compound; symmetry; theory; result; measured
Mg3CdO4; Pmn21, orthorhombic; Boltzmann equation in r2SCAN; "wave-like tunneling fraction of the lattice thermal conductivity at 300 K from the Boltzmann transport equation with r2SCAN 1.40 %; ratio of κ_L in the most conductive direction to that in the least conductive at 300 K (Boltzmann transport, r²SCAN) 1.38; r2SCAN BTE phonon thermal conductivity κ_ph in the direction of poorest heat conduction at 300 K 18.24 W/m·K; mean phonon Γ/ω at 300 K (r2SCAN BTE) 0.73 %; directionally averaged lattice thermal conductivity κ_L at 300 K from the r2SCAN phonon BTE 21.40 W/m·K"; -
Hf2N2S; Immm, orthorhombic; Boltzmann equation in r2SCAN+rVV10; "wave-like tunneling fraction of the lattice thermal conductivity at 300 K from the Boltzmann transport equation with r2SCAN 0.75 %; ratio of κ_L in the most conductive direction to that in the least conductive at 300 K (Boltzmann transport, r²SCAN) 2.32; r2SCAN BTE phonon thermal conductivity κ_ph in the direction of poorest heat conduction at 300 K 8.41 W/m·K; mean phonon Γ/ω at 300 K (r2SCAN BTE) 1.61 %; directionally averaged lattice thermal conductivity κ_L at 300 K from the r2SCAN phonon BTE 15.31 W/m·K"; -
DyWB4; Pbam, orthorhombic; Boltzmann equation in r2SCAN; "wave-like tunneling fraction of the lattice thermal conductivity at 300 K from the Boltzmann transport equation with r2SCAN 0.70 %; ratio of κ_L in the most conductive direction to that in the least conductive at 300 K (Boltzmann transport, r²SCAN) 1.36; r2SCAN BTE phonon thermal conductivity κ_ph in the direction of poorest heat conduction at 300 K 32.86 W/m·K; mean phonon Γ/ω at 300 K (r2SCAN BTE) 0.35 %; isotropic average of the lattice thermal conductivity at 300 K at the r2SCAN level 38.2 W/m·K"; -
chalcopyrite MgSiAs2; -; Boltzmann equation in r2SCAN+rVV10; "wave-like tunneling fraction of the lattice thermal conductivity at 300 K from the Boltzmann transport equation with r2SCAN 1.00 %; ratio of κ_L in the most conductive direction to that in the least conductive at 300 K (Boltzmann transport, r²SCAN) 1.01; r2SCAN BTE phonon thermal conductivity κ_ph in the direction of poorest heat conduction at 300 K 19.71 W/m·K; mean phonon Γ/ω at 300 K (r2SCAN BTE) 0.50 %; directionally averaged lattice thermal conductivity κ_L at 300 K from the r2SCAN phonon BTE 19.77 W/m·K; mean phonon thermal conductivity κ_ph at 300 K and 20 nm grain size calculated using r2SCAN with van der Waals corrections 3.804 W/m·K"; -
monoclinic SrBiO3; -; Boltzmann equation in r2SCAN; "wave-like tunneling fraction of the lattice thermal conductivity at 300 K from the Boltzmann transport equation with r2SCAN 28.89 %; ratio of κ_L in the most conductive direction to that in the least conductive at 300 K (Boltzmann transport, r²SCAN) 1.07; r2SCAN BTE phonon thermal conductivity κ_ph in the direction of poorest heat conduction at 300 K 1.83 W/m·K; mean phonon Γ/ω at 300 K (r2SCAN BTE) 5.57 %; directionally averaged lattice thermal conductivity κ_L at 300 K from the r2SCAN phonon BTE 1.90 W/m·K"; -
Ga4Al2O9; P-3c1; Boltzmann equation in r2SCAN; "wave-like tunneling fraction of the lattice thermal conductivity at 300 K from the Boltzmann transport equation with r2SCAN 5.98 %; ratio of κ_L in the most conductive direction to that in the least conductive at 300 K (Boltzmann transport, r²SCAN) 1.32; r2SCAN BTE phonon thermal conductivity κ_ph in the direction of poorest heat conduction at 300 K 11.34 W/m·K; mean phonon Γ/ω at 300 K (r2SCAN BTE) 1.55 %; isotropic average of the lattice thermal conductivity at 300 K at the r2SCAN level 12.5 W/m·K"; -
ScRhTe; F-43m, cubic; Boltzmann equation in r2SCAN; "wave-like tunneling fraction of the lattice thermal conductivity at 300 K from the Boltzmann transport equation with r2SCAN 0.26 %; ratio of κ_L in the most conductive direction to that in the least conductive at 300 K (Boltzmann transport, r²SCAN) 1.00; r2SCAN BTE phonon thermal conductivity κ_ph in the direction of poorest heat conduction at 300 K 13.13 W/m·K; mean phonon Γ/ω at 300 K (r2SCAN BTE) 0.49 %; isotropic average of the lattice thermal conductivity at 300 K at the r2SCAN level 13.13 W/m·K"; -
MgSiAsP; I212121, orthorhombic; Boltzmann equation in r2SCAN; "wave-like tunneling fraction of the lattice thermal conductivity at 300 K from the Boltzmann transport equation with r2SCAN 0.63 %; ratio of κ_L in the most conductive direction to that in the least conductive at 300 K (Boltzmann transport, r²SCAN) 1.16; r2SCAN BTE phonon thermal conductivity κ_ph in the direction of poorest heat conduction at 300 K 16.44 W/m·K; mean fractional phonon linewidth ⟨Γ/ω⟩ at T = 300 K from r²SCAN 0.6 %; directionally averaged lattice thermal conductivity κ_L at 300 K from the r2SCAN phonon BTE 17.65 W/m·K"; -
TiNb3O6; R-3; Boltzmann equation in r2SCAN; "wave-like tunneling fraction of the lattice thermal conductivity at 300 K from the Boltzmann transport equation with r2SCAN 2.76 %; ratio of κ_L in the most conductive direction to that in the least conductive at 300 K (Boltzmann transport, r²SCAN) 1.19; r2SCAN BTE phonon thermal conductivity κ_ph in the direction of poorest heat conduction at 300 K 10.98 W/m·K; mean fractional phonon linewidth ⟨Γ/ω⟩ at T = 300 K from r²SCAN 1.2 %; isotropic average of the lattice thermal conductivity at 300 K at the r2SCAN level 11.66 W/m·K"; -
HfO2; Pca21, orthorhombic; Boltzmann equation in r2SCAN; "wave-like tunneling fraction of the lattice thermal conductivity at 300 K from the Boltzmann transport equation with r2SCAN 3.39 %; ratio of κ_L in the most conductive direction to that in the least conductive at 300 K (Boltzmann transport, r²SCAN) 1.20; r2SCAN BTE phonon thermal conductivity κ_ph in the direction of poorest heat conduction at 300 K 10.26 W/m·K; mean phonon Γ/ω at 300 K (r2SCAN BTE) 1.66 %; isotropic average of the lattice thermal conductivity at 300 K at the r2SCAN level 11.02 W/m·K"; HfO2 (phase not stated): thermal conductivity = 1.67 W/(m K) (311 K)
Y3GaS2; Immm, orthorhombic; Boltzmann equation in r2SCAN; "wave-like tunneling fraction of the lattice thermal conductivity at 300 K from the Boltzmann transport equation with r2SCAN 0.95 %; mean phonon Γ/ω at 300 K (r2SCAN BTE) 0.79 %"; -
Al2GeS; I-42d, tetragonal; Boltzmann equation in r2SCAN; "wave-like tunneling fraction of the lattice thermal conductivity at 300 K from the Boltzmann transport equation with r2SCAN 1.48 %; ratio of κ_L in the most conductive direction to that in the least conductive at 300 K (Boltzmann transport, r²SCAN) 1.06; lattice thermal conductivity along the least conductive direction at 300 K (r2SCAN) 16.38 W/m·K; mean phonon Γ/ω at 300 K (r2SCAN BTE) 0.72 %; directionally averaged lattice thermal conductivity κ_L at 300 K from the r2SCAN phonon BTE 16.72 W/m·K"; -
CeSiBO5; P31, trigonal; Boltzmann equation in r2SCAN; "wave-like tunneling fraction of the lattice thermal conductivity at 300 K from the Boltzmann transport equation with r2SCAN 8.24 %; mean phonon Γ/ω at 300 K (r2SCAN BTE) 1.51 %"; -
Al2SiO5; I41/amd, tetragonal; Boltzmann equation in r2SCAN; "wave-like tunneling fraction of the lattice thermal conductivity at 300 K from the Boltzmann transport equation with r2SCAN 5.43 %; ratio of κ_L in the most conductive direction to that in the least conductive at 300 K (Boltzmann transport, r²SCAN) 2.47; r2SCAN BTE phonon thermal conductivity κ_ph in the direction of poorest heat conduction at 300 K 9.67 W/m·K; mean phonon Γ/ω at 300 K (r2SCAN BTE) 1.60 %; isotropic average of the lattice thermal conductivity at 300 K at the r2SCAN level 19.13 W/m·K"; Al2SiO5 (sillimanite, Pnma): thermal conductivity = 9.08 W/(m K) (298 K, natural)
chalcopyrite CuGaSe2; I-42d, tetragonal; Boltzmann equation in r2SCAN; "wave-like tunneling fraction of the lattice thermal conductivity at 300 K from the Boltzmann transport equation with r2SCAN 1.62 %; ratio of κ_L in the most conductive direction to that in the least conductive at 300 K (Boltzmann transport, r²SCAN) 1.08; r2SCAN BTE phonon thermal conductivity κ_ph in the direction of poorest heat conduction at 300 K 8.09 W/m·K; mean phonon Γ/ω at 300 K (r2SCAN BTE) 1.69 %; isotropic average of the lattice thermal conductivity at 300 K at the r2SCAN level 8.3 W/m·K"; -
chalcopyrite CuAlS2; -; Boltzmann equation in r2SCAN; "wave-like tunneling fraction of the lattice thermal conductivity at 300 K from the Boltzmann transport equation with r2SCAN 1.81 %; ratio of κ_L in the most conductive direction to that in the least conductive at 300 K (Boltzmann transport, r²SCAN) 1.03; r2SCAN BTE phonon thermal conductivity κ_ph in the direction of poorest heat conduction at 300 K 6.90 W/m·K; mean phonon Γ/ω at 300 K (r2SCAN BTE) 2.39 %; directionally averaged lattice thermal conductivity κ_L at 300 K from the r2SCAN phonon BTE 7.05 W/m·K"; -
Ti3SiO8; P-43m; Boltzmann equation in r2SCAN; "wave-like tunneling fraction of the lattice thermal conductivity at 300 K from the Boltzmann transport equation with r2SCAN 27.11 %; ratio of κ_L in the most conductive direction to that in the least conductive at 300 K (Boltzmann transport, r²SCAN) 1.00; lattice thermal conductivity along the least conductive direction at 300 K (r2SCAN) 3.69 W/m·K; mean phonon Γ/ω at 300 K (r2SCAN BTE) 4.63 %; directionally averaged lattice thermal conductivity κ_L at 300 K from the r2SCAN phonon BTE 3.69 W/m·K"; -
SrFe2OS2; Pmmn, orthorhombic; Boltzmann equation in r2SCAN; "wave-like tunneling fraction of the lattice thermal conductivity at 300 K from the Boltzmann transport equation with r2SCAN 3.23 %; mean phonon Γ/ω at 300 K (r2SCAN BTE) 1.95 %"; -
BiNbO4; P-1; Boltzmann equation in r2SCAN; "wave-like tunneling fraction of the lattice thermal conductivity at 300 K from the Boltzmann transport equation with r2SCAN 32.57 %; ratio of κ_L in the most conductive direction to that in the least conductive at 300 K (Boltzmann transport, r²SCAN) 1.23; lattice thermal conductivity along the least conductive direction at 300 K (r2SCAN) 1.68 W/m·K; mean phonon Γ/ω at 300 K (r2SCAN BTE) 4.23 %; directionally averaged lattice thermal conductivity κ_L at 300 K from the r2SCAN phonon BTE 1.88 W/m·K"; -
CdMnGa4Se8; P-4, tetragonal; Boltzmann equation in r2SCAN+rVV10; "wave-like tunneling fraction of the lattice thermal conductivity at 300 K from the Boltzmann transport equation with r2SCAN 2.00 %; mean phonon Γ/ω at 300 K (r2SCAN BTE) 0.90 %"; -
NaGdTi2O6; Pmn21, orthorhombic; Boltzmann equation in r2SCAN; "wave-like tunneling fraction of the lattice thermal conductivity at 300 K from the Boltzmann transport equation with r2SCAN 26.81 %; mean phonon Γ/ω at 300 K (r2SCAN BTE) 3.52 %"; -
BaIn2Sb4; Pnma; Boltzmann equation in r2SCAN+rVV10; "wave-like tunneling fraction of the lattice thermal conductivity at 300 K from the Boltzmann transport equation with r2SCAN 11.65 %; ratio of κ_L in the most conductive direction to that in the least conductive at 300 K (Boltzmann transport, r²SCAN) 2.58; r2SCAN BTE phonon thermal conductivity κ_ph in the direction of poorest heat conduction at 300 K 0.62 W/m·K; mean phonon Γ/ω at 300 K (r2SCAN BTE) 1.81 %; r²SCAN+rVV10 κ_l,avg at T = 300 K 1 W/m·K"; thermal conductivity = 1.7 W/(m K) (polycrystal, 298 K, ingot sample, total, approximate)
LaMnSbO6; P312, trigonal; Boltzmann equation in r2SCAN; "wave-like tunneling fraction of the lattice thermal conductivity at 300 K from the Boltzmann transport equation with r2SCAN 2.14 %; mean fractional phonon linewidth ⟨Γ/ω⟩ at T = 300 K from r²SCAN 1.0 %"; -
MgGa2S4; P-3m1; Boltzmann equation in r2SCAN+rVV10; "wave-like tunneling fraction of the lattice thermal conductivity at 300 K from the Boltzmann transport equation with r2SCAN 0.76 %; κ_L,max/κ_L,min (r2SCAN+vdW, 300 K) 9.19; r2SCAN BTE phonon thermal conductivity κ_ph in the direction of poorest heat conduction at 300 K 2.74 W/m·K; mean phonon Γ/ω (r2SCAN+vdW, 300 K) 1.0 %; directionally averaged lattice thermal conductivity κ_L at 300 K from the r2SCAN phonon BTE 17.72 W/m·K"; -
CoP2; P21/c, monoclinic; Boltzmann equation in r2SCAN; "wave-like tunneling fraction of the lattice thermal conductivity at 300 K from the Boltzmann transport equation with r2SCAN 0.21 %; ratio of κ_L in the most conductive direction to that in the least conductive at 300 K (Boltzmann transport, r²SCAN) 1.43; r2SCAN BTE phonon thermal conductivity κ_ph in the direction of poorest heat conduction at 300 K 45.38 W/m·K; mean fractional phonon linewidth ⟨Γ/ω⟩ at T = 300 K from r²SCAN 0.2 %; isotropic average of the lattice thermal conductivity at 300 K at the r2SCAN level 57.25 W/m·K"; -
Tb7Cu3Te12; P1, triclinic; Boltzmann equation in r2SCAN; "wave-like tunneling fraction of the lattice thermal conductivity at 300 K from the Boltzmann transport equation with r2SCAN 11.95 %; ratio of κ_L in the most conductive direction to that in the least conductive at 300 K (Boltzmann transport, r²SCAN) 1.88; r2SCAN BTE phonon thermal conductivity κ_ph in the direction of poorest heat conduction at 300 K 0.84 W/m·K; mean phonon Γ/ω at 300 K (r2SCAN BTE) 2.41 %; isotropic average of the lattice thermal conductivity at 300 K at the r2SCAN level 1.33 W/m·K"; -
Ga2SnTe; I-42d, tetragonal; Boltzmann equation in r2SCAN; "wave-like tunneling fraction of the lattice thermal conductivity at 300 K from the Boltzmann transport equation with r2SCAN 1.45 %; ratio of κ_L in the most conductive direction to that in the least conductive at 300 K (Boltzmann transport, r²SCAN) 1.12; r2SCAN BTE phonon thermal conductivity κ_ph in the direction of poorest heat conduction at 300 K 8.24 W/m·K; mean phonon Γ/ω at 300 K (r2SCAN BTE) 1.13 %; directionally averaged lattice thermal conductivity κ_L at 300 K from the r2SCAN phonon BTE 8.90 W/m·K"; -
2H-SnS2; -; Boltzmann equation in r2SCAN+rVV10; "wave-like tunneling fraction of the lattice thermal conductivity at 300 K from the Boltzmann transport equation with r2SCAN 0.75 %; ratio of κ_L in the most conductive direction to that in the least conductive at 300 K (Boltzmann transport, r²SCAN) 7.02; r2SCAN BTE phonon thermal conductivity κ_ph in the direction of poorest heat conduction at 300 K 2.30 W/m·K; mean phonon Γ/ω at 300 K (r2SCAN BTE) 1.90 %; directionally averaged lattice thermal conductivity κ_L at 300 K from the r2SCAN phonon BTE 11.51 W/m·K"; SnS2 (P-3m1): thermal conductivity = 3.45 W/(m K) (nanostructure, 16 nm, in the basal plane, 295 K, microfabricated thermoelectric measurement platform)
defect chalcopyrite CdGa2Te4; -; Boltzmann equation in r2SCAN; "wave-like tunneling fraction of the lattice thermal conductivity at 300 K from the Boltzmann transport equation with r2SCAN 1.11 %; ratio of κ_L in the most conductive direction to that in the least conductive at 300 K (Boltzmann transport, r²SCAN) 1.19; r2SCAN BTE phonon thermal conductivity κ_ph in the direction of poorest heat conduction at 300 K 3.38 W/m·K; mean phonon Γ/ω at 300 K (r2SCAN BTE) 1.00 %; directionally averaged lattice thermal conductivity κ_L at 300 K from the r2SCAN phonon BTE 3.60 W/m·K; direction-averaged κ_L (r2SCAN, 300 K, 20 nm grains) 0.983 W/m·K"; -
In2AlN3; Cmc21, orthorhombic; Boltzmann equation in r2SCAN; "wave-like tunneling fraction of the lattice thermal conductivity at 300 K from the Boltzmann transport equation with r2SCAN 0.00 %; ratio of κ_L in the most conductive direction to that in the least conductive at 300 K (Boltzmann transport, r²SCAN) 1.17; r2SCAN BTE phonon thermal conductivity κ_ph in the direction of poorest heat conduction at 300 K 44.94 W/m·K; mean phonon Γ/ω at 300 K (r2SCAN BTE) 0.40 %; isotropic average of the lattice thermal conductivity at 300 K at the r2SCAN level 49.53 W/m·K"; -
InAsSe; Pnma, orthorhombic; Boltzmann equation in r2SCAN+rVV10; "wave-like tunneling fraction of the lattice thermal conductivity at 300 K from the Boltzmann transport equation with r2SCAN 1.00 %; ratio of κ_L in the most conductive direction to that in the least conductive at 300 K (Boltzmann transport, r²SCAN) 11.46; r2SCAN BTE phonon thermal conductivity κ_ph in the direction of poorest heat conduction at 300 K 0.94 W/m·K; mean phonon Γ/ω at 300 K (r2SCAN BTE) 1.40 %; directionally averaged lattice thermal conductivity κ_L at 300 K from the r2SCAN phonon BTE 5.30 W/m·K"; -
Sc2GeTe4; C2/m, monoclinic; Boltzmann equation in r2SCAN+rVV10; "wave-like tunneling fraction of the lattice thermal conductivity at 300 K from the Boltzmann transport equation with r2SCAN 14.44 %; κ_L,max/κ_L,min (r2SCAN+vdW, 300 K) 1.3; lattice thermal conductivity along the least conductive direction at 300 K (dispersion-corrected r2SCAN) 1.05 W/m·K; mean phonon Γ/ω (r2SCAN+vdW, 300 K) 4.2 %; directionally averaged lattice thermal conductivity κ_L at 300 K from the r2SCAN phonon BTE 1.17 W/m·K"; -